First-principles data

[PBEsol] ZrNBr, sheet, +2% biaxial strain in its plane: mh* (harmonic average over directions) = 1.650 m₀, strain energy per atom = 9.367 meV atom⁻¹, average in-plane stress (tensile positive) = 4.013 N/m
[revTPSS] orthorhombic AlB3N4 [Pmm2, No. 25]: calculated bandgap energy = 2.58 eV
[PW91] orthorhombic RhAl5 [Amm2, No. 38], -1.5% [010] uniaxial strain: density of states within about 0.2 eV of the Fermi energy = 0.418 states/eV per atom
[r2SCAN] orthorhombic Ba5P4 [Pnma, No. 62] (remark: doubtful): effective mass of electrons = 1.77 m₀
[RPBE] V [Im-3m], at 6 GPa: density of states within about 0.2 eV of the Fermi energy = 1.774 states/eV per atom, average Fermi velocity = 3.914 10⁵ m/s
[vdW-DF-cx] orthorhombic VRuO4 [Cmmm, No. 65], +2.4% [001] uniaxial strain: cell volume per atom = 10.1 Å³ per atom
[r2SCAN] trigonal VSi5C6 [P3m1, No. 156], FM ordering: magnetic moment = 0.08 μB/atom
[PET-OMAD-S (machine-learned potential)] rhombohedral ZrSi2N4 [R3m, No. 160]: cell volume per atom = 10.2 Å³ per atom
[PBE] orthorhombic SnGe2SiO8 [Pmmm, No. 47], +1.5% (001) biaxial strain: strain energy per atom = 8.203 meV atom⁻¹, average in-plane stress (tensile positive) = 8.811 GPa
[SevenNet-0 (machine-learned potential)] tetragonal Gd2AuSn4 [P-4m2, No. 115]: cell volume per atom = 26.9 Å³ per atom
[PBEsol] trigonal InAl2P3 [P3m1, No. 156], -3.6% biaxial strain parallel to (0001), zero out-of-plane strain: effective mass of electrons = 0.32 m₀
[PBEsol] ZrSSe, atomically thin sheet, under an in-plane biaxial strain of -0.8%: ionization potential (IP) = 5.68 eV
[PET-OMat-S (machine-learned potential)] rhombohedral ordered Hf0.8Zr0.2C [R-3m, No. 166], +1% (0001) biaxial strain: cell volume per atom = 12.8 Å³ per atom
[r2SCAN+D3(BJ)] rhombohedral ordered GaTe0.5Se0.5 [R3m, No. 160]: K0 = 28 GPa
[PBEsol] tetragonal Fe5Co3Pt2 [P4/mmm, No. 123]: magnetic moment = 2.03 μB/atom
[rev-vdW-DF2] MoTaTe4 [P-6m2]: density of states within about 0.2 eV of the Fermi energy = 0.560 states/eV per atom
[PBE] alpha-Fe: electronic density of states at the Fermi level N(EF) = 1.031 states/eV per atom, average Fermi velocity = 3.829 10⁵ m/s, spin polarisation in the vicinity of the Fermi level = 47.07 %, largest local spin magnetic moment μ_spin = 2.290 μB [experiment: ordered moment = 2.2 μB (bcc, for Fe, 0 K, neutron diffraction)]
[r2SCAN] monoclinic Zr4Hf3N7 [C2/m, No. 12], +3% (001) biaxial strain: cell volume per atom = 12.3 Å³ per atom
[PBE] rhombohedral In2GaAlSe6 [R3, No. 146], -0.5% [11-20] uniaxial strain: cell volume per atom = 24.1 Å³ per atom
[LDA] cubic K4SnS4 [P-43m, No. 215]: K0 = 27 GPa
[HSE06@PBE] ordered Sb2Se1.5Te1.5, atomically thin sheet, uniaxial strain of +2.25% parallel to the shortest primitive vector: ionization potential (IP) = 5.49 eV
[PBE] orthorhombic PbGe7 [Pmm2, No. 25]: formation energy per atom = 0.09 eV atom⁻¹
[SevenNet-0 (machine-learned potential)] tetragonal Ba2CaTi3O9 [P4/mmm, No. 123]: formation energy per atom = -3.12 eV atom⁻¹
[rVV10] zincblende InP [F-43m, No. 216]: cell volume per atom = 26.5 Å³ per atom [experiment: volume = 25.03 Å³/atom (diffraction)]
[WC] tetragonal Pb2HfTiO6 [P4/mmm, No. 123]: effective mass of electrons = 0.73 m₀
[PBE] Ba6In5N [R-3c], -2.4% biaxial strain in the (11-20) plane: strain energy per atom = 6.136 meV atom⁻¹, average in-plane stress (tensile positive) = -1.069 GPa
[HSE06@PBE] orthorhombic Cs2Pt3S2Se2 [Fmm2, No. 42]: calculated bandgap energy = 2.41 eV
[MACE-MPA-0 (machine-learned potential)] inverse spinel Cd2SnO4 [Imma, No. 74]: VRH shear modulus G = 39.41 GPa, Young's modulus (Voigt–Reuss–Hill average) = 106.3 GPa, total-energy difference E − E_Pbam = 0.960 meV atom⁻¹, ν_VRH = 0.349, polycrystalline longitudinal sound velocity = 5.055 km/s, polycrystalline transverse sound velocity = 2.436 km/s
[PBE+rVV10L] rhombohedral ordered CoGe0.25Si0.75 [R3, No. 146], pressure: 2.5 GPa: cell volume per atom = 11.1 Å³ per atom
[PW91+U] tetragonal CdFeO2 [P4/mmm, No. 123], pressure: 4.5 GPa: magnetic moment = 0.99 μB/atom
[LDA] half-Heusler LaPtBi: lowest optical phonon frequency at Γ (imaginary shown as negative) = 91.24 cm^-1
[PBEsol] trigonal SnGe2S3 [P3m1, No. 156]: lowest optical phonon frequency at Γ (imaginary shown as negative) = 49.72 cm^-1